DFT results

DFT-PBEsol predicts that indium scandium aluminum nitride (In₄ScAlN₆) (space group P3m1) has a volume of 14.4 Å³ per atom.
PBE+D3(BJ) gives Sb₂SSeTe (space group R3m) ((0001)-plane biaxial strain: +0.75%) a volume of 27.0 Å³ per atom.
rev-vdW-DF2 gives InB₄As₅ (space group R3m) a volume of 16.8 Å³ per atom.
DFT-r2SCAN predicts that Zn₆S₄SeTe (space group P3m1) has a volume of 21.5 Å³ per atom.
SevenNet-l3i5+D3(BJ) (machine-learned potential) gives ordered InP₀.₈As₀.₂ (space group R3m) a volume of 26.2 Å³ per atom.
SevenNet-l3i5 (machine-learned potential) gives alpha-trizinc diphosphide (space group P4₂/nmc) a volume of 18.9 Å³ per atom. As measured, it has a volume of 18.59 Å³/atom (diffraction).
DFT-r2SCAN predicts that ordered Si₀.₃₇₅Ge₀.₆₂₅ (space group P4̄3m) has a volume of 21.7 Å³ per atom.
SevenNet-l3i5 (machine-learned potential) gives niobium stannide (Nb₃Sn) (space group Pm3̄m) ((111)-plane biaxial strain: -1.5%) a volume of 19.0 Å³ per atom. As measured, unstrained Nb3Sn (Pm-3n) has a volume of 18.42 Å³/atom (diffraction).
MACE-MPA-0+D3(BJ) (machine-learned potential) predicts that barium zirconium tin oxide (Ba₃ZrSn₂O₉) (space group Cmmm) has a volume of 14.6 Å³ per atom.
DFT-PBE gives ordered In₀.₅Ga₁.₅O₃ (space group Cm) ((001)-plane biaxial strain: +3%) a volume of 12.4 Å³ per atom.
DFT-PBEsol gives CdCu₃SnSiO₈ (space group R3m) ((0001)-plane biaxial strain: -3%) a volume of 11.0 Å³ per atom.
GFN1-xTB (tight binding) gives ordered InP₀.₅As₀.₅ (space group R3m) a volume of 27.3 Å³ per atom.
DFT-PBEsol predicts that rubidium tellurite (Rb₂TeO₃) (space group C2/m) has a volume of 23.1 Å³ per atom. Experiment gives it a volume of 22.73 Å³/atom (diffraction).
rev-vdW-DF2 gives zinc lead oxide (ZnPbO₂) (space group P4mm) a volume of 16.4 Å³ per atom.
MACE-MPA-0 (machine-learned potential) predicts that Nb₄CN₃ (space group P3̄m1) has a volume of 11.0 Å³ per atom.
DFT-PBEsol gives zircon-type hafnium orthosilicate a volume of 10.8 Å³ per atom. When it is measured, the volume is 10.73 Å³/atom (diffraction).